First-principles data

Calculations on a 2D sheet of TaMoS4 in #59 (number of layers: 1) with DFT (LDA) yield an E_vac − EF of 6.17 eV.
With DFT-PBEsol, we obtain for wurtzite mercury(II) sulfide (11-20) (6.2 Å thick layer) (remark: doubtful: the cells may differ in a second way, such as a distortion that only some of them made, so their differences needn't come from the stated change) an E_vac − E_VBM of 5.75 eV. When HgS (phase not stated) is measured, the ionisation energy is 5.9 eV (photoelectric threshold).
Calculations on a neutral Al vacancy in LuYAl2O6 in Imm2 (40-atom cell) with DFT-PBE yield an average displacement of first-nearest-neighbor atoms away from the defect site of 0.120 Å and a maximum change in position of a host atom of 0.294 Å.
Calculations on a neutral Te-site vacancy in ordered GaTe0.5Se0.5 in #187 (supercell size: 32 atoms, reference: pure elements) with r2SCAN+D3(BJ) (remark: doubtful: it includes the strain energy of another functional's geometry) yield an E_f of 2.69 eV.
Calculations on ordered Ta0.5Nb0.5P (100) in #44 (6.6 Å thick layer) with DFT-PBEsol yield an E_vac − EF of 4.71 eV.
Calculations on a 2D sheet of ordered Cd0.5Mg0.5Cl2 in #12 (5-layer-thick film) with DFT (LDA) yield an E_vac − E_VBM of 7.99 eV.
With PET-OMat-S (machine-learned potential), we obtain for a neutral N-site vacancy (next to 6 Nb) in ordered Ta0.5Nb0.5N in #164 (+1.2% biaxial (0001) strain, 32-atom supercell, elemental reference states) an E_f of 1.95 eV.
Calculations on Hf3Ni2Si3 in #63 with DFT (r2SCAN) yield a cell volume per atom of 15.1 Å³/atom. When it is measured, the volume is 15.35 Å³/atom (diffraction).
With revPBE+D3(BJ), we obtain for Ga substituting for Ge (next to 3 C and 1 Ge) in Ge2SiC in Cm (12.5% Ga) an electronic DOS in a window of about ±0.4 eV centered on the Fermi energy of 0.136 states/eV per atom.
With MACE-MPA-0+D3(BJ) (machine-learned potential), we obtain for β-tridymite SiO2 in P63/mmc a formation enthalpy of -2.96 eV/atom. Measurements on SiO2 (phase not stated) find a formation enthalpy of -910.9 kJ/mol (298 K).
Calculations on As on the S site in magnesium cobalt sulfide in #227 (substituted fraction x = 1/16) with DFT-PBEsol yield a ΔE_sub of 1.54 eV.
Calculations on a (100) film of OsSb2 (about 9 Å thick, with Bi for the outermost Sb) with DFT (LDA) yield an electronic DOS in a window of about ±0.2 eV centered on the Fermi energy of 0.721 states/eV per atom.